DFT results

lithium chromium diphosphate (LiCrP2O7) [P21, no. 4]
functional: PBE+U
atomic volume: 12.0 Å³ per atom
experiment: volume = 11.33 Å³/atom (295 K, diffraction)

Sn2Sb2Se5 [Cm], +2.4% biaxial strain in the (001) plane
functional: PET-OMat-S (machine-learned potential)
atomic volume: 30.4 Å³ per atom

ISe8Ta2 [I422, no. 97], (001) plane strained biaxially by -1.6%
functional: GGA-PBEsol
atomic volume: 25.5 Å³ per atom

CGeSiSn [Cm, no. 8], at a pressure of 20 GPa
functional: DFT-LDA
atomic volume: 14.4 Å³ per atom

AlInO3 [R-3c, no. 167]
functional: GGA-PBEsol
atomic volume: 10.0 Å³ per atom

Sn2SSe3 [P3m1]
functional: DFT-LDA
atomic volume: 23.3 Å³ per atom

dipotassium monosulfide (K2S) [Fm-3m, no. 225]
functional: r²SCAN
atomic volume: 33.8 Å³ per atom
experiment: volume = 33.65 Å³/atom (diffraction)

C3Si2 [I-4m2, no. 119], -2.4% uniaxial strain parallel to [001]
functional: Tersoff (force field)
atomic volume: 9.2 Å³ per atom

ordered GaP0.5As0.5 [P213, no. 198]
functional: GGA-PBE
atomic volume: 20.5 Å³ per atom

PbSiTi2 [P-6m2, no. 187], (0001) plane strained biaxially by -1%
functional: GGA-PBE
atomic volume: 19.9 Å³ per atom

ordered Ga0.125Al0.875N [P3m1, no. 156], at a pressure of 3 GPa
functional: PET-OMat-S+D3(BJ) (machine-learned potential)
atomic volume: 10.4 Å³ per atom

C2NZr3 [P6322, no. 182]
functional: PET-OMat-S (machine-learned potential)
atomic volume: 12.8 Å³ per atom

wurtzite zinc telluride
functional: DFT-LDA
atomic volume: 27.3 Å³ per atom
experiment: volume = 27.59 Å³/atom (diffraction)

15R-zinc monosulfide
functional: Stillinger-Weber (force field)
atomic volume: 19.7 Å³ per atom
experiment: volume = 19.85 Å³/atom (15-layer polytype, diffraction)

SiV [Fm-3m, no. 225]
functional: GGA-PBEsol
atomic volume: 14.1 Å³ per atom

Hf2O8TiV [P2, no. 3], +2.4% uniaxial strain parallel to [010]
functional: GGA-PBEsol
atomic volume: 12.4 Å³ per atom